Computed values

Compound, Symmetry, System, expt., Theory, Remark, Highest zone-center phonon [cm-1]
cubic tin carbide (Sn₅C₃), #215, -, -, PET-MAD-S 1.6 (machine-learned potential), without LO-TO splitting, 501
L10 PdZn, P4/mmm, "+1.6% uniaxial strain along [001], other dimensions held", -, PET-MAD-S 1.6 (machine-learned potential), without LO-TO splitting, 191
trigonal GeSi₂, #164, "under uniaxial strain of +2.4% in the [1-100] direction, other dimensions fixed", -, Tersoff (force field), without LO-TO splitting, 507
antiperovskite Sc3BIn, Pm-3m, -, -, GGA-PBEsol, without LO-TO splitting, 453
rhombohedral tin silicide (SnSi₇), #146, -, -, GGA-PBEsol, without LO-TO splitting, 476
monoclinic In₂GeSiO₇, #8, "ε_biax = +1.5% in the (100) plane, all other strains zero", -, GGA-PBE, without LO-TO splitting, 1020
ScAlO3, R3c, at 2 GPa, -, GGA-PBEsol, without LO-TO splitting, 712
orthorhombic hafnium titanium oxide (HfTi₃O₈), #71, biaxially strained by +0.75% in the (001) plane, -, GGA-PBEsol, without LO-TO splitting, 791
ZnSiN2, P3m1, -1.2% biaxial strain in the (0001) plane, -, GGA-PBE, without LO-TO splitting, 999
tetragonal Al₅PAs₄, #119, -, -, MACE-MPA-0 (machine-learned potential), without LO-TO splitting, 404
CsCl-type HgCa, #221, -, -, GGA-PBEsol, without LO-TO splitting, 134
trigonal hafnium tungsten vanadium carbide (HfWVC₃), #156, -, -, PET-OMat-S (machine-learned potential), without LO-TO splitting, 660
orthorhombic Al₄P₂AsSb, #25, -, -, CHGNet 0.3.0+D3(BJ) (machine-learned potential), without LO-TO splitting, 378
orthorhombic silver copper mercury iodide (AgCuHgI₄), #16, biaxially strained by +0.8% in the (100) plane, -, SevenNet-l3i5 (machine-learned potential), without LO-TO splitting, 134
Al2NP, P-4m2, -, -, GGA-PBEsol, without LO-TO splitting, 533
zinc telluride (ZnTe), -, biaxially strained by +2.4% in the (001) plane, unstrained ZnTe (F-43m): highest zone-centre phonon 176.8 cm⁻¹ (inelastic neutron scattering at room temperature), DFT-LDA, without LO-TO splitting, 187